Compound & Symmetry & expt. & Functional & B0 [GPa] \\
\hline
W2TiVO8 & Imm2 & - & DFT-PBEsol & 255 \\
ScIn3Si4O14 & #166 & - & DFT-r2SCAN & 262 \\
Ta5AlSi2 & #140 & - & DFT-HSE06 & 220 \\
Y3PSe2 & #164 & - & PET-OMat-S (machine-learned potential) & 75 \\
Nb2Ir6AlSi3 & I4mm & - & MACE-MPA-0 (machine-learned potential) & 276 \\
Sb2OSSe & #12 & - & rev-vdW-DF2 & 29 \\
Nb3V3CoRh & #146 & - & DFT-PBEsol & 219 \\
Hf2PtS3Se3 & #8 & - & MACE-MPA-0+D3(BJ) (machine-learned potential) & 34 \\
La8Sb3As2S3 & #12 & - & MACE-MPA-0 (machine-learned potential) & 62 \\
Ga2SeTe2 & #9 & Ga2SeTe2 (defect zincblende, periodic 2D vacancy structures, F-43m): bulk modulus = 45 GPa (powder, 300 K, high-pressure X-ray diffraction in diamond anvil cell) & PET-MAD-S 1.6 (machine-learned potential) & 27 \\
Ba4Sr3Ca2 & C2/m & - & DFT-PBEsol & 12 \\
Si3GeC2 & #36 & - & DFT-r2SCAN & 159 \\
In2AlGaO6 & #8 & - & MACE-MPA-0+D3(BJ) (machine-learned potential) & 76 \\
MgLaPd4In2 & #166 & - & DFT-PBEsol & 98 \\
ZrTiB & #8 & - & DFT-HSE06 & 145 \\
Co7CuAg2 & Amm2 & - & PET-OMat-S (machine-learned potential) & 131 \\